Computed values

According to GGA-PBEsol, InAlP2 [#115] (lattice fixed to that of GaAlP2) has an arithmetic mean of the Voigt and Reuss shear moduli of 33.62 GPa, an E_VRH of 92.34 GPa, an elastic stiffness c11 of 178.8 GPa, an elastic stiffness c12 of 82.15 GPa and an elastic stiffness c13 of 107.0 GPa. According to SevenNet-0 (machine-learned potential), CuAlO2 [#156] has an elastic stiffness c44 of 13.14 GPa, a Hill-averaged Poisson ratio of 0.401, a polycrystalline P-wave velocity of 5.799 km s⁻¹, a polycrystalline shear wave velocity of 2.354 km s⁻¹ and an elastic Debye temperature θD of 353.6 K. At the LDA level, Mn3Pt [#221] (remark: not the ground state) shows a spin polarization ratio near the Fermi energy of 15.84 % and a maximum spin magnetic moment on a single atom of 0.588 μ_B. When it is measured, the ordered moment is 3 μB (for Mn, give or take 0.3, at 77 K, by neutron diffraction, on a powder). According to GGA-PBEsol, A-La2O3 (biaxial ε∥ = -1.6%, (0001) plane) has a me* of 1.27 m_0. According to PET-OMat-S (machine-learned potential), RuMoN2 [#166] has an arithmetic mean of the Voigt and Reuss shear moduli of 99.75 GPa, an E_VRH of 269.4 GPa, an elastic stiffness c11 of 449.5 GPa, an elastic stiffness c12 of 330.4 GPa, an elastic stiffness c13 of 183.8 GPa and an elastic stiffness c33 of 431.8 GPa. At the GGA-PBE level, NiAgAl2 [#166] (remark: doubtful) shows an electronic density of states near the Fermi level (within about 0.2 eV) of 0.354 states/eV per atom. At the GGA-PBEsol level, WReS4 [#187] shows an electronic density of states near the Fermi level (within about 0.2 eV) of 0.541 states/eV per atom, a spin polarization ratio near the Fermi energy of 15.61 % and a maximum spin magnetic moment on a single atom of 0.366 μ_B. At the r²SCAN level, Ag2NiSn [#6] (biaxial ε∥ = +1.5%, (001) plane) shows a mean atomic volume of 17.0 Å3/atom. At the GGA-PBEsol level, MnCoNi2 [#47] shows a cell parameter a of 2.462 angstrom, a unit cell dimension b of 3.505 angstrom, a lattice constant c of 4.941 angstrom, a ρ of 9.009 g/cm^3, an avg. NN distance rNN of 2.440 angstrom and a smallest first-neighbour distance of cobalt of 2.459 angstrom. At the GGA-PBEsol level, YMn6Sn4Ge2 [#191] shows an electronic density of states near the Fermi level (within about 0.4 eV) of 0.584 states/eV per atom, a spin polarization ratio near the Fermi energy of -10.77 % and a maximum spin magnetic moment on a single atom of 2.188 μ_B. Measurements on YMn6Sn4Ge2 (P6/mmm) find an ordered moment of 2.19 μB (hexagonal, Ge on 2c, single crystal, for Mn, 1.5 K, single-crystal neutron diffraction). According to MACE-MPA-0+D3(BJ) (machine-learned potential), BaSrTi2O6 [#107] has a mean atomic volume of 12.5 Å3/atom. According to optB88-vdW, TaP [#225] has a mean atomic volume of 16.3 Å3/atom. According to PBE0, chalcopyrite CuGaTe2 [I-42d] has a computed lowest direct bandgap of 1.746 eV. In the lab, it shows a band gap of 1.23 eV (chalcopyrite). According to PET-OMat-S (machine-learned potential), TiCo2Hg [#225] (remark: without LO-TO splitting) has an ω_max(Γ) of 205 cm^-1. According to SevenNet-l3i5+D3(BJ) (machine-learned potential), K4SbTaO6 [#143] has a minimum optical phonon frequency ω_min at the Γ point (imaginary modes negative) of 67.60 cm^-1. At the optB88-vdW level, W2Mo2SeTe7 [#6] (biaxial ε∥ = -1%, (001) plane) shows an electronic density of states near the Fermi level (within about 0.4 eV) of 0.329 states/eV per atom. At the PET-OMat-S (machine-learned potential) level, monoclinic WP2 shows a mean atomic volume of 14.9 Å3/atom. As measured, it has a volume of 14.60 Å³/atom (diffraction). At the vdW-DF-cx level, SnSi3C2Ge2 [#6] (remark: doubtful: it includes the strain energy of another functional's geometry) shows a formation energy of 0.16 eV/atom. According to GGA-PBE, Cu4ScGa3O8 [#164] has a formation energy of -1.55 eV/atom. At the GGA-PBEsol level, M'-LuTaO4 [P2/c] shows a mean atomic volume of 11.8 Å3/atom. Experimentally, it has a volume of 11.92 Å³/atom (diffraction). At the rSCAN level, Na2MnO3 [C2/m] (remark: not the ground state; doubtful: it includes the strain energy of another functional's geometry) shows a formation energy of -2.02 eV/atom. According to r2SCAN+D3(BJ), 6H-SiC (remark: doubtful: it includes the strain energy of another functional's geometry) has a ΔE (vs. P63/mmc phase) of -585.6 meV atom⁻¹. According to MACE-MPA-0 (machine-learned potential), BaAu5 [P6/mmm] has a mean atomic volume of 23.0 Å3/atom. In the lab, it shows a volume of 21.23 Å³/atom (diffraction). At the r²SCAN level, SnGeSiS6 [Cc] (-2% biaxial strain in the (001) plane) shows a cell parameter a of 12.63 angstrom, a unit cell dimension b of 12.64 angstrom, a lattice constant c of 5.950 angstrom, a ρ of 3.165 g/cm^3, an avg. NN distance rNN of 2.192 angstrom and a smallest first-neighbour distance of tin of 2.395 angstrom.